First-principles data

r2SCAN run on manganese vanadium selenide MnVSe2 [R3m] finished: calculated band gap = 1.2 eV
HSE06 run on rubidium sodium telluride Rb2Na4Te3 [I4/mmm] finished: calculated band gap = 2.7 eV
HSE06 run on CrB2O6 [I-42m] finished: calculated band gap = 2.6 eV
r²SCAN+rVV10 run on MoRe2Se4 [P-1] finished: calculated band gap = 1.3 eV
r²SCAN+rVV10 run on KSi3AsS5 [P1] finished: calculated band gap = 1.9 eV
r2SCAN run on Sc4Zr3S12 [P2/m] finished: calculated band gap = 1.1 eV
DD-r²SCANH run on Li3BN2 [C2/m] finished: calculated band gap = 5.5 eV
r²SCAN+rVV10 run on Rb4SnSbI3 [P3m1] finished: calculated band gap = 0.3 eV
GW (G0W0 from r²SCAN) run on potassium palladium chloride K2PdCl4 [P4/mmm], start: r²SCAN finished: calculated band gap = 4.0 eV; vs experiment: optical gap = 1.83 eV (single crystal, 8 K, optical absorption)
r2SCAN run on sodium technetium oxide Na2TcO3 [C2/m] finished: calculated band gap = 2.1 eV
r²SCAN+rVV10 run on UCuPO [P4/nmm] finished: calculated band gap = 0.1 eV
r²SCAN+U run on Mn5Sb2F30 [P-1] finished: calculated band gap = 1.6 eV
HSE06 run on potassium beryllium fluoride KBeF3 [Pbcm] finished: calculated band gap = 9.7 eV
r²SCAN+rVV10 run on Hg2B2O5 [P21/m] finished: calculated band gap = 2.4 eV
GW (G0W0 from r²SCAN) run on TaSbO3 [C2/m], start: r²SCAN finished: calculated band gap = 1.8 eV
r2SCAN run on aluminum oxide Al2O3 [Pna21] finished: calculated band gap = 6.0 eV; vs experiment: Al2O3 (R-3c): band gap = 8.8 eV
r2SCAN run on zinc-blende PdH finished: calculated band gap = 0.0 eV; vs experiment: PdH (Fm-3m): band gap = 0 eV (a metal, no gap)
HSE06 run on AcBiOTe2 [R-3m] finished: calculated band gap = 1.5 eV
PBEsol run on Co-Rh compound CoRh [P4/nmm] finished: calculated band gap = 0.0 eV
HSE06 run on BiCuOTe [P4/nmm] finished: calculated band gap = 0.5 eV; vs experiment: band gap = 0.4 eV (approximate value)
HSE06 run on CaAlGeH [R-3m] finished: calculated band gap = 0.6 eV
HSE06 run on Rb2TeI6 [Fm-3m] finished: calculated band gap = 1.9 eV; vs experiment: Rb2TeI6 (P4/mnc): optical gap = 1.46 eV (300 K, diffuse reflectance)
r2SCAN run on LaAlSiO5 [P31] finished: calculated band gap = 5.2 eV
HSE06 run on vanadium iodide VI2 [Pnma] finished: calculated band gap = 3.2 eV
HSE06 run on LaAuO2(SeO4) [P2/c] finished: calculated band gap = 3.5 eV
GW (G0W0 from r²SCAN) run on PbBiTe2Br [P63mc], start: r²SCAN finished: calculated band gap = 1.9 eV
HSE06 run on sodium silver selenide NaAg3Se2 [C2/m] finished: calculated band gap = 0.5 eV
r2SCAN run on Sr-Ca-Sn compound Sr5CaSn3 [P3m1] finished: calculated band gap = 0.7 eV
HSE06 run on silver gold sulfide AgAu3S2 [R-3m] finished: calculated band gap = 2.5 eV
r2SCAN run on samarium thallium silicide Sm7Tl6Si2 [Cmmm] (remark: 4f levels left out) finished: calculated band gap = 0.0 eV
HSE06 run on As2Se2S [C2/m] finished: calculated band gap = 1.1 eV; vs experiment: As2Se2S (amorphous): optical gap = 1.62 eV (298 K, photon energy where absorption coefficient is about 8 cm-1, optical transmission)
r2SCAN run on InSiI5 [P21/m] finished: calculated band gap = 1.1 eV